DFT results

We ran r2SCAN+rVV10 on monoclinic La₆P₃OS₂ (C2/m) and found that its absorption of a small sphere in water (400 to 700 nm) is 9.6 μm²/μm³ and its absorption of a small sphere in water (700 to 1350 nm) is 25 μm²/μm³. We ran r²SCAN on orthorhombic CoPt₃ (Imm2) and found that its volume is 14.6 Å³/atom. Measurements on CoPt3 (Pm-3m) find a volume of 14.06 Å³/atom (diffraction).